DFT results

Q: What does PBEsol give for cubic GeCoSi (F-43m, cubic)?
A: The volume is 13.5 Å³ per atom.

Q: What does PET-MAD-S 1.6 (machine-learned potential) give for trigonal AlBPSb (P3m1, trigonal) (external pressure of 9 GPa)?
A: The volume is 17.9 Å³ per atom.

Q: What does EAM (force field) give for hexagonal TaWCo6 (P-6m2, hexagonal)?
A: The volume is 12.2 Å³ per atom.

Q: What does LDA give for AlB2-type ScB2 (P6/mmm, hexagonal) (external pressure of 15 GPa)?
A: The volume is 9.0 Å³ per atom.
Experiment gives ScB2 (P6/mmm) at ambient pressure a volume of 10.08 Å³/atom (diffraction).

Q: What does SevenNet-0 (machine-learned potential) give for tetragonal Nb2W2C3 (I4/mmm, tetragonal)?
A: The volume is 12.3 Å³ per atom.

Q: What does r²SCAN give for orthorhombic Al3N2P (Imm2, orthorhombic)?
A: The volume is 13.1 Å³ per atom.

Q: What does AM05 give for trigonal TaTiMo (P3m1, trigonal)?
A: The volume is 16.2 Å³ per atom.

Q: What does LDA give for rhombohedral SrHgO2 (R-3m, rhombohedral) ((0001) biaxial strain, ε = -0.75%)?
A: The volume is 18.5 Å³ per atom.
As measured, unstrained SrHgO2 (P3221) has a volume of 20.14 Å³/atom (diffraction).

Task: estimate the EAM (force field) result for fcc Pt.
Answer: volume 15.7 Å³ per atom
Measurements on it find a volume of 15.09 Å³/atom (diffraction).

Task: estimate the PBEsol result for tetragonal LaRuGa (P4/nmm, tetragonal).
Answer: volume 22.1 Å³ per atom

Task: estimate the LDA result for hexagonal TaP (P-6m2, hexagonal).
Answer: volume 15.3 Å³ per atom

Q: What does PBE give for fluorite-type PtAl2?
A: The volume is 17.6 Å³ per atom.
Experimentally, it has a volume of 17.20 Å³/atom (diffraction).